First-principles data

## B2 MgAg (Pm-3m), -1.5% biaxial strain in the (111) plane
vdW-DF-C09 results
remark: without LO-TO splitting
top optical phonon: 227 cm-1

## MgGa2GeN4 (I-4), +1.5% biaxial strain in the (110) plane
DFT (PBEsol) results
static permittivity: 10.3

## Sn2GeSi (P-4m2)
DFT (PBEsol) results
bulk modulus: 57 GPa

## As2BaRu2 (I4/mmm, tetragonal), at 20 GPa
DFT (r2SCAN) results
density of states within about 0.2 eV of the Fermi level: 0.330 states/eV per atom

## PbZrO3 (Amm2)
DFT (PBE) results
volume: 15.0 Å³/atom
observed: volume 14.36 Å³/atom (diffraction)

## Pb3S4Sn (Cmmm, orthorhombic), at 4 GPa
DFT (LDA) results
remark: without LO-TO splitting
top optical phonon: 266 cm-1

## KNa2PS4 (I-42m, tetragonal), on the lattice of KAg2PS4
DFT (LDA) results
remark: without LO-TO splitting
top optical phonon: 571 cm-1

## Ge2AsF (Pmn21)
DFT (LDA) results
remark: doubtful: the gap is so narrow that the bands may be inverted
hole mass (harmonic mean over directions): 0.488 m_e

## MoN2Ta (P4/mmm, tetragonal), on the lattice of TaNbN2
TPSS results
remark: doubtful
mean Fermi velocity: 5.474 10⁵ m/s

## VGe2Sb (P3m1)
MACE-MPA-0 (machine-learned potential) results
remark: doubtful: it includes the strain energy of another functional's geometry
energy of formation: 0.28 eV/atom

## C7Si (P-43m, cubic)
GFN1-xTB (tight binding) results
bulk modulus: 393 GPa

## Ge5SiTa10 (Fmm2, orthorhombic), -1.2% biaxial strain in the (001) plane
DFT (PBEsol) results
density of states within about 0.4 eV of the Fermi level: 0.369 states/eV per atom
energy relative to the unstrained cell: 6.163 meV/atom
mean in-plane stress, positive in tension: -5.065 GPa

## Cu6S5Se (P3m1, trigonal), +1.5% shear strain between [0001] and [1-100]
WC results
density of states within about 0.4 eV of the Fermi level: 0.311 states/eV per atom

## Ge2Si (C2/m, monoclinic)
DFT (PBEsol) results
transverse speed of sound in a polycrystal: 3.501 km/s
elastic Debye temperature: 411.9 K

## Hf5Pt6Zr5 (Amm2, orthorhombic), +1.5% biaxial strain in the (001) plane
DFT (r2SCAN) results
volume: 19.8 Å³/atom

## MgO6Sb2 (P-421m, tetragonal)
DFT (PBE) results
energy relative to the P42/mnm order: 127.6 meV/atom

## zinc-blende ZnS (F-43m), -0.5% biaxial strain in the (111) plane
PBE0@PBE results
theoretical smallest direct gap: 4.086 eV
observed: unstrained ZnS (sphalerite, F-43m): band gap 3.7 eV (0 K)

## Zn6MoWN8 (Pm), +0.5% biaxial strain in the (010) plane
MACE-MPA-0 (machine-learned potential) results
volume: 12.6 Å³/atom

## GeBiSbSe4 (I-4m2)
DFT (LDA) results
energy of formation: -0.13 eV/atom

## CuGaO2 (P63/mmc, hexagonal), on the lattice of CuInO2
PET-OMAD-S (machine-learned potential) results
lowest optical phonon at the zone centre (negative if imaginary): 43.19 cm⁻¹

## BiTe2 (C2/m, monoclinic)
PET-OMAD-S+D3(BJ) (machine-learned potential) results
volume: 30.4 Å³/atom

## V6AlSb (Pm-3), +3% biaxial strain in the (111) plane, other dimensions held
DFT (PBE) results
mean distance to the nearest neighbour: 2.474 Å
shortest distance from Al to its first shell of neighbours: 2.744 Å
longest distance from Al to its first shell of neighbours: 2.769 Å

## CdO4Sc2 (Fd-3m, cubic)
DFT (PBE) results
bulk modulus: 140 GPa

## FeNiO2 (C2/m), +1% biaxial strain in the (100) plane
DFT (PBE) results
volume: 9.7 Å³/atom

## Br2Fe, 2D sheet
DFT (LDA) results
remark: without LO-TO splitting
top optical phonon: 250 cm-1

## CsTlSn2Cl6 (P4/mmm)
DFT (PBEsol) results
theoretical smallest direct gap: 0.548 eV

## Bi2Ga2InP (I-4m2, tetragonal), +1% uniaxial strain along [100]
SevenNet-0 (machine-learned potential) results
energy relative to the unstrained cell: 0.123 meV/atom
uniaxial stress, positive in tension: 0.132 GPa

## Sn4S7Se (R3m), +1.5% uniaxial strain along [1-100]
PBE0@PBE results
theoretical band gap: 2.42 eV

## hexagonal GaN, +2.4% biaxial strain in the (0001) plane
SevenNet-0 (machine-learned potential) results
remark: without LO-TO splitting
top optical phonon: 626 cm-1
observed: unstrained GaN (P63mc): highest zone-centre phonon 692 cm⁻¹ (300 K, inelastic x-ray scattering)

## NbO8Ti3 (P2/m, monoclinic)
DFT (r2SCAN) results
volume: 10.8 Å³/atom

## F6PtZn (R-3, rhombohedral)
DFT (PBEsol) results
hole mass (harmonic mean over directions): 3.213 m_e

## AsCoNaO4 (R-3, rhombohedral)
PBE+U results
energy of formation: -1.78 eV/atom